Simulation summary

We ran TASK on thorium oxide sulfide (space group P4/nmm, No. 129) (r2SCAN-optimized structure) and found that its calculated band gap is 2.1 eV. Measurements on it find a band gap of 2.22 eV (single crystal, single-crystal optical absorption). We ran HSE06 on xenotime-type lutetium orthophosphate and found that its calculated least direct gap is 7.99 eV. Measurements on it find an optical gap of 8.6 eV (host exciton creation energy). We ran revTPSS on caesium silver bismuth chloride double perovskite and found that its isotropic shear modulus is 8.97 GPa, its isotropic Young's modulus is 24.1 GPa, its isotropic Poisson's ratio is 0.340, its elastic constant C11 is 40.6 GPa, its elastic constant C12 is 17.3 GPa and its elastic constant C13 is 17.3 GPa. When it is measured, the C11 is 42.8 GPa (single crystal, 293 K, Brillouin light scattering) and the C12 is 21.2 GPa (single crystal, 293 K, Brillouin light scattering). We ran revPBE+D3 on chalcopyrite ZGP (space group I-42d, No. 122) and found that its electronic permittivity is 11.5. Experimentally, it has an electronic permittivity of 10.07 (chalcopyrite).